Computed values

Calculations on Hf2Zr2C3N [R3m] with DFT (PBEsol) yield a volume per atom of 12.3 A^3/atom. With rev-vdW-DF2, we obtain for InSbSeTe2 [Cm] a volume per atom of 31.6 A^3/atom. With DFT (PBE), we obtain for VInO₂S₂ [No. 65] a volume per atom of 15.6 A^3/atom. With DFT (LDA), we obtain for Sb4SeTe5 [P1] a volume per atom of 30.4 A^3/atom. Calculations on ordered In₀.₅Al₀.₅As₀.₅Sb₀.₅ [No. 25] (+0.75% biaxial strain in the (100) plane) with SevenNet-0+D3(BJ) (machine-learned potential) yield a volume per atom of 28.8 A^3/atom. Calculations on Heusler AlFe₂Mn [No. 225] (+1.6% uniaxial strain along [110]) with DFT (PBEsol) (remark: not the ground state) yield a volume per atom of 11.1 A^3/atom. Calculations on InAlNSb [Pm] (-0.8% biaxial strain in the (001) plane) with PBE+D3(BJ) yield a volume per atom of 20.0 A^3/atom. Calculations on SnHfSi₂O₈ [No. 119] (-2.4% biaxial strain in the (001) plane) with MACE-MPA-0 (machine-learned potential) yield a volume per atom of 10.6 A^3/atom. Calculations on B2 FeCo [No. 221] (at 1.5 GPa) with r2SCAN+rVV10 yield a volume per atom of 11.2 A^3/atom. When FeCo (Pm-3m) at ambient pressure is measured, the volume is 11.66 Å³/atom (diffraction). Calculations on the yttrium ruthenium silicide YRu₃Si₂ [No. 191] with vdW-DF-cx yield a volume per atom of 16.0 A^3/atom. Calculations on the indium telluride InTe [No. 187] with DFT (LDA) yield a volume per atom of 33.3 A^3/atom. In experiments on InTe (Fm-3m), the volume is 29.22 Å³/atom (diffraction). Calculations on the cesium copper oxide CsCuO [No. 63] with MACE-MPA-0 (machine-learned potential) yield a volume per atom of 26.4 A^3/atom. Experimentally, it has a volume of 25.60 Å³/atom (diffraction). Calculations on Ga₃PAs₂ [No. 9] (+1.5% biaxial strain in the (010) plane) with PET-OMat-S+D3(BJ) (machine-learned potential) yield a volume per atom of 22.5 A^3/atom. Calculations on ordered K₀.₅Li₀.₅Ta₀.₅Nb₀.₅Se₃ [No. 146] with DFT (PBEsol) yield a volume per atom of 23.7 A^3/atom. With MACE-MPA-0+D3(BJ) (machine-learned potential), we obtain for ordered Ge₁.₅Si₁.₅N₄ [No. 146] (-1.2% biaxial strain in the (0001) plane) a volume per atom of 10.4 A^3/atom. Calculations on delafossite InCuO₂ with PET-MAD-S 1.6 (machine-learned potential) yield a volume per atom of 13.7 A^3/atom. When InCuO2 (R-3m) is measured, the volume is 13.60 Å³/atom (diffraction). Calculations on AgInAu2Sn [P3m1] (at 4 GPa) with revPBE yield a volume per atom of 22.2 A^3/atom. With DFT (LDA), we obtain for the aluminum gallium nitride Al₅GaN₆ [No. 157] (-4.5% uniaxial strain along [0001]) a volume per atom of 10.1 A^3/atom. With DFT (PBE), we obtain for Ru2Ni2Cd3B2 [P4/mmm] a volume per atom of 13.3 A^3/atom. With PBE+D3(BJ), we obtain for TaYBr₇Cl [No. 1] (-2.4% biaxial strain in the (100) plane) a volume per atom of 31.7 A^3/atom. Calculations on tetragonal BaFe2As2 [I4/mmm] (+3% biaxial strain in the (001) plane) with PET-OMAD-S (machine-learned potential) yield a volume per atom of 19.3 A^3/atom. Experiment gives unstrained BaFe2As2 (I4/mmm) a volume of 20.43 Å³/atom (293 K, diffraction). Calculations on RuPtNi2Ge4 [Pm] (+0.75% biaxial strain in the (010) plane) with DFT (LDA) yield a volume per atom of 14.0 A^3/atom. Calculations on TiGeO4 [P21/c] (-1.5% uniaxial strain along [100]) with DFT (PBEsol) yield a volume per atom of 9.9 A^3/atom. Calculations on antiperovskite GaCr₃N [No. 221] (-1% biaxial strain in the (001) plane) with PET-OMat-S (machine-learned potential) yield a volume per atom of 11.1 A^3/atom. Calculations on KNbO3 [Pm-3m] with MACE-MPA-0 (machine-learned potential) yield a volume per atom of 13.4 A^3/atom. In experiments on KNbO3 (P4mm), the volume is 12.98 Å³/atom (diffraction). With DFT (LDA), we obtain for HgPBr [No. 8] (+0.75% biaxial strain in the (001) plane) a volume per atom of 25.7 A^3/atom. With DFT (PBEsol), we obtain for AlInO3 [R3c] (-1.6% biaxial strain in the (0001) plane) a volume per atom of 10.0 A^3/atom. With DFT (PBEsol), we obtain for ordered Hg₀.₅Zn₀.₅S [No. 186] a volume per atom of 22.2 A^3/atom. With DFT (PBE), we obtain for HfGeO₄ [No. 88] a volume per atom of 10.6 A^3/atom. Measurements on it find a volume of 10.34 Å³/atom (diffraction). Calculations on MoTaSe₂Te₂ [No. 156] with optB88-vdW yield a volume per atom of 24.9 A^3/atom. Calculations on the cobalt zirconium oxide CoZr₂O₅ [No. 63] with PBE+U yield a volume per atom of 13.8 A^3/atom. With DFT (PBEsol), we obtain for Ti4C3N [R-3m] a volume per atom of 9.8 A^3/atom.